Simulation summary

PdNiGeSi (space group Pm) | GGA-PBE (remark: doubtful: it includes the strain energy of another functional's geometry) | formation energy: -0.42 eV/atom
NiAs-type SnCu (space group P63/mmc) | GGA-PBE | lowest zone-centre optic mode frequency (negative when imaginary): 104.8 1/cm
ordered Hf₀.₅Zr₀.₅O₂ (space group Pc) | GGA-PBE (remark: doubtful) | hole effective mass (harmonic mean over directions): 2.463 m₀
TiPd₃Al₂ intermetallic (space group P3̄m1) | GGA-PBEsol | volume: 14.5 Å³/atom
calcite-type MgCO₃ | GGA-PBEsol | hole effective mass (harmonic mean over directions): 3.230 m₀
Mg₂AsI (space group R3m), +3% biaxial strain in the (0001) plane, other dimensions held | GGA-PBEsol | nearest-neighbor distance averaged over all atoms: 2.644 Å | d_min(I–first shell): 2.984 Å | largest I–ligand distance in the first coordination shell: 3.361 Å
Ta2W3N5 (space group Cm), +1.5% biaxial strain in the (010) plane | revTPSS | average DOS within approximately ±0.2 eV of the Fermi level: 0.435 states/eV per atom
HfZr3S8 (space group Amm2) | GGA-PBEsol | calculated density: 4.920 g/cm³ | nearest-neighbor distance averaged over all atoms: 2.529 Å | a: 4.361 Å | cell parameter along the b axis: 8.709 Å | lattice constant c: 12.60 Å | average distance from the S site to its first coordination shell: 2.800 Å
diamond-cubic Ge | GGA-PBEsol | Hill-averaged shear modulus G_H: 46.04 GPa | Young's modulus (Voigt–Reuss–Hill average): 113.0 GPa | elastic modulus C11: 111.6 GPa | elastic modulus C44: 58.93 GPa | Poisson's ratio (Voigt–Reuss–Hill average): 0.228 | theoretical Vickers hardness (H_v, empirical model): 6.952 GPa [measured: shear modulus 55 GPa (polycrystal, 298 K), Young's modulus 131.6 GPa (isotropic aggregate from single-crystal elastic constants), C11 128.5 GPa, C44 67.1 GPa (at room temperature, by ultrasonic waves, on a single crystal), Poisson's ratio 0.278 (diamond cubic, 125 to 375 K), Vickers hardness 7.5 GPa (single crystal, 300 K)]
ordered BaZr₀.₅Hf₀.₅O₃ (space group Fm3̄m) | PBE0@PBE | computed minimum vertical band gap: 5.883 eV
YSi2NbO8 (space group I-4), -1.2% biaxial strain in the (001) plane | AM05 | computed E_gap: 2.80 eV
K2ZnSiSe4 (space group I-4) | PBE+D3(BJ)+U | computed minimum vertical band gap: 2.288 eV
hafnium phosphide Hf₂P (space group P6̄2m), -1.5% biaxial strain in the (0001) plane | GGA-PBE | average DOS within approximately ±0.2 eV of the Fermi level: 0.571 states/eV per atom
ordered Zr₀.₅Ti₀.₅O₂ (space group I4̄m2), +1% biaxial strain in the (001) plane | PET-MAD-S 1.6 (machine-learned potential) | volume: 12.9 Å³/atom
rocksalt ScN | MACE-MPA-0 (machine-learned potential) | volume: 11.5 Å³/atom [measured: volume 10.94 Å³/atom (diffraction)]
Mg5ZnSe6 (space group C2/m) | GGA-PBEsol | lowest zone-centre optic mode frequency (negative when imaginary): 58.16 1/cm
ordered Cd₀.₅Zn₀.₅S (space group P4̄m2), -1% biaxial strain in the (110) plane | GGA-PBE | a: 4.006 Å | lattice constant c: 5.689 Å | calculated density: 4.402 g/cm³ | nearest-neighbor distance averaged over all atoms: 2.417 Å | d_min(Zn–first shell): 2.375 Å | largest Zn–ligand distance in the first coordination shell: 2.375 Å
Cd₆SSe₃Te₂ (space group P3m1) | LDA | volume: 28.9 Å³/atom
ordered Sn₀.₅Ge₀.₅S (space group Pmn2₁), at 2 GPa | rVV10 | computed minimum vertical band gap: 1.137 eV
B2 NiAl (space group Pm-3m) | GGA-PBE | elastic modulus C44: 117.9 GPa | isotropically averaged Drude plasma energy: 7.101 eV | direction-averaged ρλ: 7.384 10⁻¹⁶ Ω m² | Poisson's ratio (Voigt–Reuss–Hill average): 0.305 | longitudinal sound speed in the polycrystalline material: 6.595 km s⁻¹ | transverse elastic wave velocity in the polycrystal: 3.496 km s⁻¹ [measured: C44 112.1 GPa (single crystal), Poisson's ratio 0.318 (ultrasonic pulse-echo)]
manganese zinc telluride MnZn₂Te₃ (space group Cm), +1.6% uniaxial strain along [100], other dimensions held | GGA-PBE | largest atomic spin magnetic moment: 4.176 Bohr magnetons | ΔE vs. the undeformed cell: 1.570 meV per atom | uniaxial stress (+ tensile, − compressive): 1.037 GPa
Ga₃PSb₂ (space group P3m1) | r²SCAN | formation energy: -0.25 eV/atom
rocksalt TiN, +1.5% biaxial strain in the (001) plane | GFN1-xTB (tight binding) | volume: 9.3 Å³/atom [measured: unstrained TiN (Fm-3m): volume 9.51 Å³/atom (diffraction)]
SbCl3, sheet | GGA-PBEsol | electron affinity χ: 4.32 eV